When In2Cu3Ni3 (Pmm2, #25) is calculated with DFT-LDA, the volume is 13 Å³/atom. When SnSeTe (P6_3mc, #186) is calculated with PBE+D3(BJ), the volume is 27 Å³/atom. We ran DFT-LDA on TaSi (Cmmm, #65) and found that its lowest optical phonon at the zone centre (negative if imaginary) is -94.55 cm⁻¹. When InNi2Mg (Fm-3m) is measured, a = 6.167 Å (Cu2MnAl type). When Heusler InNi2Mg (Fm-3m, #225) is calculated with DFT (PBEsol), the density is 7.509 g/cm³, the mean distance to the nearest neighbour is 2.641 Å, the lattice constant a is 6.099 Å and the mean distance from the Ni site to its 8 nearest neighbours is 2.641 Å. We ran PBE+D3(BJ) on WNbS4 (P-6m2, #187) (+1% (0001) biaxial strain) and found that its volume is 18 Å³/atom. We ran vdW-DF2 on AgRuNb2 (P4/mmm, #123) (keeping the Nb2RuCu lattice) and found that its calculated band gap is 0.0 eV. Experiment gives MoP (hexagonal, P-6m2) a density of 7.34 g/cm³ (298 K). We ran DFT (PBEsol) on MoP (I41md) and found that its density is 7.429 g/cm³, its mean distance to the nearest neighbour is 2.437 Å, its lattice constant a is 3.194 Å, its lattice constant c is 11.12 Å and its mean distance from the Mo site to its 6 nearest neighbours is 2.443 Å. As measured, unstrained InN (P63mc) has a volume of 15.39 Å³/atom (diffraction). We ran PBE+D3(BJ) on InN (-4.5% (10-10) biaxial strain) and found that its volume is 15 Å³/atom. When Al2CuCo2Ir (P-4m2, #115) is calculated with revPBE (remark: not the ground state), the net moment is 0.6 μB/atom. We ran DFT-LDA on Sn2NiCu5 (Pmm2, #25) and found that its density of states within about 0.2 eV of the Fermi level is 0.345 states/eV per atom. When InBN2 (P-4m2) (+0.5% uniaxial strain along [110]) is calculated with HSE06@PBE, the calculated smallest direct gap is 1.783 eV. As measured, CdGa2Se4 (I-4) has a band gap of 2.32 eV (defect chalcopyrite, direct, unpolarized optical absorption). When defect chalcopyrite CdGa2Se4 (I-4) is calculated with DFT (PBE), the calculated band gap is 1.3 eV. When In3As2Sb (P1, #1) (+1.5% (010) biaxial strain) is calculated with r2SCAN meta-GGA, the volume is 31 Å³/atom. We ran DFT (PBE) on ScBiAl2O6 (R3) (on the lattice of ScBiFe2O6) and found that its mean distance to the nearest neighbour is 1.981 Å and its mean distance from the Al site to its 3 nearest neighbours is 1.914 Å. We ran DFT (PBE) on Sc6AlInN8 (P2/m) (-0.5% uniaxial strain along [010]) and found that its volume is 11 Å³/atom. We ran DFT (PBEsol) on cubic HfSrO3 (Pm-3m, #221) (remark: doubtful) and found that its lowest optical phonon at the zone centre (negative if imaginary) is -51.27 cm⁻¹. When GaBP2 (P-4m2, #115) is calculated with DFT (PBEsol) (remark: doubtful: the gap is so narrow that the bands may be inverted), the mean electron mass is 0.25 m_e. When TiZrGe2 (Cmmm, #65) is calculated with DFT (PBEsol), the calculated band gap is 0.0 eV. When a 2D form of PdTa2S6 (in-plane strain: +3.2%, biaxial) is calculated with DFT (PBE), the density of states within about 0.2 eV of the Fermi level is 0.111 states/eV per atom, the energy relative to the unstrained cell is 23.44 meV/atom and the mean in-plane stress, positive in tension is 3.441 N/m. We ran MACE-MPA-0 (machine-learned potential) on AlInN2 (Pna2_1, #33) (uniaxial strain ε = +2% along [010]) and found that its volume is 13 Å³/atom. When cubic TiSrO3 (Pm-3m, #221) (under biaxial strain of +4.5% in the (001) plane, other dimensions fixed) is calculated with DFT (PBEsol), the energy relative to the unstrained cell is 56.83 meV/atom and the mean in-plane stress, positive in tension is 15.56 GPa. We ran DFT (PBEsol) on Sn2CuAu (P-3m1, #164) (uniaxial strain ε = +1.2% along [0001]) and found that its volume is 20 Å³/atom. We ran DFT (PBEsol) on delta′-Ti2N (I41/amd) (-1% biaxial strain in the (100) plane) and found that its density of states within about 0.2 eV of the Fermi level is 0.430 states/eV per atom, its energy relative to the unstrained cell is 3.604 meV/atom and its mean in-plane stress, positive in tension is -4.109 GPa. We ran PW91 on Sn2Se3Te (P3m1, #156) (remark: doubtful: it includes the strain energy of another functional's geometry) and found that its energy of formation is -0.1 eV/atom. We ran WC on Pt3Hg (Pm-3m) (+0.8% biaxial strain in the (111) plane) and found that its density of states within about 0.2 eV of the Fermi level is 1.011 states/eV per atom and its mean Fermi velocity is 3.783 10⁵ m/s. When Al4P2AsSb (Pmm2, #25) (+2% axial strain along [010] at fixed cross-section) is calculated with PBEsol0, the calculated smallest direct gap is 1.843 eV. We ran DFT (PBE) on Al9MnNd (P6_3/mmc, #194) and found that its lattice constant a is 7.356 Å and its lattice constant c is 8.362 Å. We ran r²SCAN+rVV10 on PdN6H12O4 (C2/m) and found that its calculated smallest direct gap is 0.259 eV. We ran r²SCAN+D4 on AgNa2InO2 (I4mm, #107) and found that its volume is 17 Å³/atom. We ran DFT (PBEsol) on Zn7MgO8 (Cm, #8) (uniaxial strain ε = +1% along [100]) and found that its calculated band gap is 0.9 eV. When CdYRbN2 (P222, #16) (-2.4% (100) biaxial strain) is calculated with vdW-DF, the calculated smallest direct gap is 0.543 eV. When MoTiHf2Si4 (Pmmm, #47) is calculated with PET-MAD-S 1.6 (machine-learned potential), the volume is 16 Å³/atom.